With MS-B86bl, we obtain for Rh3ReAs4 (space group Pm) (-2% biaxial strain in the (001) plane) a calculated band gap of 0.00 eV.

Calculations on MnSe (space group P-3m1, no. 164) ((0001)-plane biaxial strain: +2%) with LDA+U yield a calculated band gap of 1.75 eV. In experiments on unstrained MnSe (NaCl type, Fm-3m), the band gap is 2.5 eV.

Calculations on Mg2As2O7 (space group C2/m) (on the lattice of Mg2Ta2O7) with DD-r²SCANH yield a calculated band gap of 6.04 eV.

Calculations on Ca3OSi (space group Imma, no. 74) (ε_[100] = +1%, uniaxial) with evGW@r²SCAN yield a calculated band gap of 0.93 eV. As measured, unstrained Ca3OSi (Imma) has a band gap of 0.87 eV (powder, diffuse reflectance).

Calculations on Ba2CoLaO6 (space group Fm-3m, no. 225) ((001)-plane biaxial strain: +1%) with PBEsol+DMFT yield a calculated band gap of 0.42 eV.

Calculations on Hg3Zn3SeTe5 (space group P3m1) with r2SCAN yield a calculated band gap of 0.00 eV.

Calculations on ZnSnCl6 (space group R-3) with rMS-RPBEl yield a calculated band gap of 2.06 eV.

With evGW@r²SCAN, we obtain for CdHfMgO4 (space group Imma, no. 74) (constrained to the MgZnHfO4 lattice) a calculated band gap of 5.48 eV.